First-principles data

crystal; symmetry; case; functional; remark; K_0 [GPa]; experimental value
Eu₂CrMnSb₄; Imm2; -; PET-OMat-S (machine-learned potential); -; 23; -
CaLaAl8; Cmmm; -; PET-OMat-S (machine-learned potential); -; 62; -
PbSnI₄; R3̄m; -; DFT (LDA); -; 17; -
rock-salt potassium hydride; -; -; DFT-r2SCAN; -; 15; bulk modulus 15.6 GPa (powder, high-pressure X-ray diffraction)
Pd₃HgC; Pm3̄m; -; DFT-PBE; -; 165; -
In3Al2NP4; R3m; -; PET-OMat-S (machine-learned potential); -; 74; -
In₃Al₄P₃As₄; R3m; -; PET-OMat-S (machine-learned potential); -; 63; -
cesium fluoride (CsF); P6₃/mmc; -; DFT (LDA); -; 26; CsF (NaCl structure, Fm-3m): bulk modulus 23.5 GPa (298 K, adiabatic)
Ti3Nb3Al2C4; P3m1; -; SevenNet-l3i5 (machine-learned potential); -; 180; -
rock-salt thallium iodide; -; -; rev-vdW-DF2; -; 17; TlI (Cmcm): bulk modulus 17.1 GPa
IrPt₃Si₄; Pm; -; PET-OMat-S (machine-learned potential); -; 187; -
Sc₃BBi; Pm3̄m; -; MACE-MPA-0 (machine-learned potential); -; 65; -
MgZr₂O₅; Cmcm; -; rigid-ion Morse (force field); -; 162; -
Si9C; Cm; -; GFN1-xTB (tight binding); -; 99; -
NiCuAl₂; R3m; -; EAM (force field); doubtful: it relaxed to a cell whose proportions differ from the given one's by over 8%; 81; -
barium aluminum tantalate (Ba₂AlTaO₆); P4/mmm; -; DFT (LDA); -; 185; -
Ga₇P₃Sb₄; Imm2; -; PET-OMat-S (machine-learned potential); -; 54; -
LaYAl₂O₆; P4/mmm; -; MACE-MPA-0+D3(BJ) (machine-learned potential); -; 200; -
AgAsF4; Cmmm; -; PET-MAD-S 1.6 (machine-learned potential); -; 58; -
SrCoSO₂; P4/mmm; -; PET-OMat-S (machine-learned potential); -; 86; -
VFeNi₆; Cmmm; -; SevenNet-0 (machine-learned potential); -; 164; -
CsCl-type rhodium aluminide; -; -; r²SCAN+rVV10; -; 219; -
SnZnSe₂; I4/mcm; -; PET-OMAD-S (machine-learned potential); doubtful; 64; -
HfSi₃C₄; P3m1; fixed TiSi₃C₄ cell; SevenNet-0 (machine-learned potential); -; 273; -